Simulation summary

1. CoRe2O8 in P-3, no. 147, neutral point defect V_Re, 33-atom simulation cell: r2SCAN+rVV10 mean outward shift of the defect site's first shell of neighbours -0.724 Å, largest shift of a host atom 2.200 Å
2. In6P5As in C2, no. 5: HISS computed band gap 1.56 eV
3. Ba3Fe3Si2TaO14 in P321, neutral Ba vacancy, 46-atom cell: r2SCAN (remark: not the ground state) computed widest gap near the Fermi level 1.071 eV, computed gap between filled and empty levels 1.071 eV
4. PuSb in Fm-3m: PBEsol+SOC magnetic moment 2.33 μB per atom; vs measured: saturation moment per atom 0.34 μB (single crystal, 5 K, SQUID magnetization)